Calculated properties

At the PBE level, tetragonal HfO2 ((001) plane strained biaxially by -3%, remaining dimensions unchanged) (remark: doubtful; without LO-TO splitting) shows a highest-frequency Γ mode without LO–TO splitting of 724 cm^-1. Measurements on unstrained HfO2 (monoclinic, P21/c) find a highest zone-centre phonon of 774 cm⁻¹ (highest Raman-active mode, Raman spectroscopy).
According to PET-OMat-S (machine-learned potential), antifluorite PbMg2 (uniaxial [001] strain of +1.5%) has a V/N of 28 Å³/atom. Experimentally, unstrained PbMg2 (Fm-3m) has a volume of 26.62 Å³/atom (diffraction).
At the MACE-MPA-0 (machine-learned potential) level, tetragonal CdFeCo2 (#123) shows a formation energy of 0.1 eV/atom.
According to PBE, rhombohedral ordered CoGe0.25Si0.75 (#146) (uniaxial [0001] strain of +1.5%) has a computed VBM–CBM gap of 0.0 eV.
At the PBEsol level, monoclinic SnTl2GeCl6 (#6) shows a V/N of 28 Å³/atom.
According to PBEsol, monoclinic AlGaIn2O6 (#8) (+2.25% shear, axes [001] and [010]) (remark: doubtful) has a hole conductivity effective mass (directional harmonic mean) of 1.957 m_e.
According to optB88-vdW, Ge3C2 (Cm) has a density of states N(E) averaged over approximately EF ± 0.2 eV of 0.237 states/eV per atom.
According to LDA, trigonal GeGa3SbS7 (#156) has a V/N of 19 Å³/atom.